First-principles data

Crystal, Symmetry, System, Functional, Result, measured
LiAsF6, R-3, -, r2SCAN, theoretical direct gap Eg^dir 6.73 eV, -
KCu2F5, No. 26, -, r2SCAN, D_calc 3.42 g/cm3; E_compound − E_competing phases 90 meV atom⁻¹; cohesive energy 3.72 eV atom⁻¹, -
Pt5SbTe3Se, No. 160, -, r2SCAN, theoretical energy band gap 0.00 eV, -
sodium nitrite, No. 59, -, HSE06, theoretical direct gap Eg^dir 4.29 eV, "NaNO2 (Imm2): optical gap 3.14 eV (single crystal, 298 K, approximate, optical absorption edge)"
gallium phosphate, No. 82, -, DD-r2SCANH with spin-orbit coupling, theoretical energy band gap 9.64 eV, GaPO4 (P3121): band gap 7.1 eV
lead chloride, No. 186, -, HSE06, theoretical direct gap Eg^dir 4.81 eV, "PbCl2 (orthorhombic, Pnma): band gap 4.86 eV (5 K, from n=1 and n=2 excitons, assumed hydrogenic, exciton series)"
BeBO3, No. 13, -, PBE, D_calc 2.46 g/cm3; E_compound − E_competing phases 317 meV atom⁻¹; cohesive energy 5.83 eV atom⁻¹; density of states at the Fermi level 0.38 per eV per atom, -
TaNiSi, No. 62, no spin, r2SCAN, heat of formation -0.71 eV atom⁻¹, -
KIrS2, No. 166, -, PBE, heat of formation -0.71 eV atom⁻¹, -
BaCa2Sb2, I4/mmm, -, r2SCAN+rVV10, V/N 36.6 Å³/atom, -
MgNi3B2, No. 180, -, PBE, total magnetic moment per atom 0.00 Bohr magnetons per atom, -
vanadium tetrafluoride, No. 53, -, r2SCAN+rVV10, total magnetic moment per atom 0.00 Bohr magnetons per atom, -
CoMnFe2O6, No. 146, -, r2SCAN+U, theoretical energy band gap 1.61 eV, -
sodium tetrachlorocobaltate, No. 62, -, a test of r2SCAN+U's magnetic order (no splitting calculated), average altermagnetic spin splitting (HSE06) 0.000 eV, -
Na2Fe5O8, No. 5, -, r2SCAN, V/N 13.4 Å³/atom, -
AgPbI3, No. 148, -, r2SCAN+rVV10, theoretical direct gap Eg^dir 2.65 eV, -
TlCr3Se5, No. 12, -, r2SCAN, largest atom-resolved magnetic moment 2.94 Bohr magnetons; magnetic polarization J 0.52 T; energy of the lowest non-ferromagnetic order relative to the ferromagnetic state 2 meV per magnetic atom, -
Au2TlP2, No. 63, -, r2SCAN+rVV10, bulk elastic modulus 88 GPa, -
HPO3, No. 57, -, r2SCAN+D4, total magnetic moment per atom 0.00 Bohr magnetons per atom, -
K2MnTe2, No. 122, -, r2SCAN+rVV10, maximum altermagnetic splitting ΔE_max 0.11 eV; energy of the lowest non-altermagnetic order relative to the lowest altermagnetic order 14.2 meV per magnetic atom, -
cubic double perovskite Cs2BiInBr6, -, -, HSE06, theoretical energy band gap 1.02 eV, -
BaAuTeF, Cmme, -, DD-r2SCANH with spin-orbit coupling, theoretical energy band gap 2.57 eV, -
K2TiSe3, Cmc21, -, PBE, theoretical energy band gap 0.88 eV, -
ZrBeC, No. 194, -, r2SCAN, V/N 10.4 Å³/atom, -